DFT results

orthorhombic lanthanum orthoborate in No. 62 / a learned potential, harmonic, on a structure that the potential relaxed and DFT didn't / lowest Γ-point optical phonon frequency from a machine-learned potential (negative if imaginary): 109 cm-1 / highest Γ-point phonon frequency without LO-TO splitting (machine-learning potential): 1398 cm-1 / phonon ω_min over cell-doubling q (ML potential, < 0 if imaginary): 69 cm-1 / imaginary soft-mode frequency from an ML potential (most negative value, 0 if none): 0 cm-1 / upper limit of the phonon spectrum predicted by an ML potential: 1405 cm-1 / MLIP-predicted mean phonon wavenumber: 497 cm-1
BaLuHO2 in P3221 / a learned potential, harmonic, on a structure that the potential relaxed and DFT didn't / lowest Γ-point optical phonon frequency from a machine-learned potential (negative if imaginary): 57 cm-1 / highest Γ-point phonon frequency without LO-TO splitting (machine-learning potential): 1309 cm-1 / phonon ω_min over cell-doubling q (ML potential, < 0 if imaginary): 39 cm-1 / imaginary soft-mode frequency from an ML potential (most negative value, 0 if none): 0 cm-1 / upper limit of the phonon spectrum predicted by an ML potential: 1342 cm-1 / MLIP-predicted mean phonon wavenumber: 365 cm-1
triclinic As1 Gd1 Ge39 S7 Se32 in No. 1, element: Gd / a learned potential, harmonic, on a structure that the potential relaxed and DFT didn't / lowest Γ-point optical phonon frequency from a machine-learned potential (negative if imaginary): 36 cm-1 / highest Γ-point phonon frequency without LO-TO splitting (machine-learning potential): 249 cm-1 / upper limit of the phonon spectrum predicted by an ML potential: 296 cm-1
orthorhombic V2 W1 in No. 69 / a learned potential, harmonic, on a structure that the potential relaxed and DFT didn't / lowest Γ-point optical phonon frequency from a machine-learned potential (negative if imaginary): 148 cm-1 / highest Γ-point phonon frequency without LO-TO splitting (machine-learning potential): 266 cm-1 / phonon ω_min over cell-doubling q (ML potential, < 0 if imaginary): 56 cm-1 / imaginary soft-mode frequency from an ML potential (most negative value, 0 if none): 0 cm-1 / upper limit of the phonon spectrum predicted by an ML potential: 299 cm-1 / MLIP-predicted mean phonon wavenumber: 198 cm-1
MoZn4In7Sn4Sb15I in P1 / a learned potential, harmonic, on a structure that the potential relaxed and DFT didn't / lowest Γ-point optical phonon frequency from a machine-learned potential (negative if imaginary): 30 cm-1 / highest Γ-point phonon frequency without LO-TO splitting (machine-learning potential): 223 cm-1 / phonon ω_min over cell-doubling q (ML potential, < 0 if imaginary): 20 cm-1 / imaginary soft-mode frequency from an ML potential (most negative value, 0 if none): 0 cm-1 / upper limit of the phonon spectrum predicted by an ML potential: 224 cm-1 / MLIP-predicted mean phonon wavenumber: 122 cm-1
cubic silicon(IV) oxide in No. 217 / a learned potential, harmonic, on a structure that the potential relaxed and DFT didn't / lowest Γ-point optical phonon frequency from a machine-learned potential (negative if imaginary): 92 cm-1 / highest Γ-point phonon frequency without LO-TO splitting (machine-learning potential): 1225 cm-1 / phonon ω_min over cell-doubling q (ML potential, < 0 if imaginary): 56 cm-1 / imaginary soft-mode frequency from an ML potential (most negative value, 0 if none): 0 cm-1 / upper limit of the phonon spectrum predicted by an ML potential: 1250 cm-1 / MLIP-predicted mean phonon wavenumber: 574 cm-1 [observed: SiO2 (P42/mnm): highest zone-centre phonon 966.2 cm⁻¹ (Raman)]
InGaF4 in Cmcm / a learned potential, harmonic, on a structure that the potential relaxed and DFT didn't / lowest Γ-point optical phonon frequency from a machine-learned potential (negative if imaginary): 37 cm-1 / highest Γ-point phonon frequency without LO-TO splitting (machine-learning potential): 591 cm-1 / phonon ω_min over cell-doubling q (ML potential, < 0 if imaginary): -64 cm-1 / imaginary soft-mode frequency from an ML potential (most negative value, 0 if none): -64 cm-1 / upper limit of the phonon spectrum predicted by an ML potential: 645 cm-1
monoclinic Ge15 Ni16 Te1 in No. 6 / a learned potential, harmonic, on a structure that the potential relaxed and DFT didn't / lowest Γ-point optical phonon frequency from a machine-learned potential (negative if imaginary): 72 cm-1 / highest Γ-point phonon frequency without LO-TO splitting (machine-learning potential): 286 cm-1 / phonon ω_min over cell-doubling q (ML potential, < 0 if imaginary): 46 cm-1 / imaginary soft-mode frequency from an ML potential (most negative value, 0 if none): 0 cm-1 / upper limit of the phonon spectrum predicted by an ML potential: 286 cm-1 / MLIP-predicted mean phonon wavenumber: 182 cm-1
orthorhombic Mg1 O4 Zn3 in No. 31 / a learned potential, harmonic, on a structure that the potential relaxed and DFT didn't / lowest Γ-point optical phonon frequency from a machine-learned potential (negative if imaginary): 100 cm-1 / highest Γ-point phonon frequency without LO-TO splitting (machine-learning potential): 588 cm-1 / phonon ω_min over cell-doubling q (ML potential, < 0 if imaginary): 76 cm-1 / imaginary soft-mode frequency from an ML potential (most negative value, 0 if none): 0 cm-1 / upper limit of the phonon spectrum predicted by an ML potential: 679 cm-1 / MLIP-predicted mean phonon wavenumber: 353 cm-1
scheelite-type lanthanum orthoarsenate / a learned potential, harmonic, on a structure that the potential relaxed and DFT didn't / lowest Γ-point optical phonon frequency from a machine-learned potential (negative if imaginary): 117 cm-1 / highest Γ-point phonon frequency without LO-TO splitting (machine-learning potential): 852 cm-1 / phonon ω_min over cell-doubling q (ML potential, < 0 if imaginary): 79 cm-1 / imaginary soft-mode frequency from an ML potential (most negative value, 0 if none): 0 cm-1 / upper limit of the phonon spectrum predicted by an ML potential: 901 cm-1 / MLIP-predicted mean phonon wavenumber: 389 cm-1
monoclinic Ge1 Mg1 O8 V2 in No. 12 / a learned potential, harmonic, on a structure that the potential relaxed and DFT didn't / lowest Γ-point optical phonon frequency from a machine-learned potential (negative if imaginary): 164 cm-1 / highest Γ-point phonon frequency without LO-TO splitting (machine-learning potential): 994 cm-1 / phonon ω_min over cell-doubling q (ML potential, < 0 if imaginary): 86 cm-1 / imaginary soft-mode frequency from an ML potential (most negative value, 0 if none): 0 cm-1 / upper limit of the phonon spectrum predicted by an ML potential: 1057 cm-1 / MLIP-predicted mean phonon wavenumber: 434 cm-1
tetragonal Lu4 Pd3 in No. 123 / a learned potential, harmonic, on a structure that the potential relaxed and DFT didn't / lowest Γ-point optical phonon frequency from a machine-learned potential (negative if imaginary): -10 cm-1 / highest Γ-point phonon frequency without LO-TO splitting (machine-learning potential): 137 cm-1 / phonon ω_min over cell-doubling q (ML potential, < 0 if imaginary): -21 cm-1 / imaginary soft-mode frequency from an ML potential (most negative value, 0 if none): -21 cm-1 / upper limit of the phonon spectrum predicted by an ML potential: 141 cm-1
monoclinic As12 Hg4 Mg8 Pb1 Sr5 in No. 12, element: Pb / a learned potential, harmonic, on a structure that the potential relaxed and DFT didn't / lowest Γ-point optical phonon frequency from a machine-learned potential (negative if imaginary): 25 cm-1 / highest Γ-point phonon frequency without LO-TO splitting (machine-learning potential): 292 cm-1 / phonon ω_min over cell-doubling q (ML potential, < 0 if imaginary): 20 cm-1 / imaginary soft-mode frequency from an ML potential (most negative value, 0 if none): 0 cm-1 / upper limit of the phonon spectrum predicted by an ML potential: 303 cm-1 / MLIP-predicted mean phonon wavenumber: 150 cm-1
monoclinic Cl7 Gd1 H32 N16 O1 Zn3 in No. 6 / a learned potential, harmonic, on a structure that the potential relaxed and DFT didn't / lowest Γ-point optical phonon frequency from a machine-learned potential (negative if imaginary): -67 cm-1 / highest Γ-point phonon frequency without LO-TO splitting (machine-learning potential): 3529 cm-1 / phonon ω_min over cell-doubling q (ML potential, < 0 if imaginary): -67 cm-1 / imaginary soft-mode frequency from an ML potential (most negative value, 0 if none): -67 cm-1 / upper limit of the phonon spectrum predicted by an ML potential: 3531 cm-1
orthorhombic Ag1 Ca1 O4 P1 in No. 63 / a learned potential, harmonic, on a structure that the potential relaxed and DFT didn't / lowest Γ-point optical phonon frequency from a machine-learned potential (negative if imaginary): 47 cm-1 / highest Γ-point phonon frequency without LO-TO splitting (machine-learning potential): 1100 cm-1 / phonon ω_min over cell-doubling q (ML potential, < 0 if imaginary): -18 cm-1 / imaginary soft-mode frequency from an ML potential (most negative value, 0 if none): -18 cm-1 / upper limit of the phonon spectrum predicted by an ML potential: 1156 cm-1
orthorhombic Ba1 Ca8 Cu7 F32 in No. 65 / a learned potential, harmonic, on a structure that the potential relaxed and DFT didn't / lowest Γ-point optical phonon frequency from a machine-learned potential (negative if imaginary): 22 cm-1 / highest Γ-point phonon frequency without LO-TO splitting (machine-learning potential): 530 cm-1 / phonon ω_min over cell-doubling q (ML potential, < 0 if imaginary): -20 cm-1 / imaginary soft-mode frequency from an ML potential (most negative value, 0 if none): -20 cm-1 / upper limit of the phonon spectrum predicted by an ML potential: 556 cm-1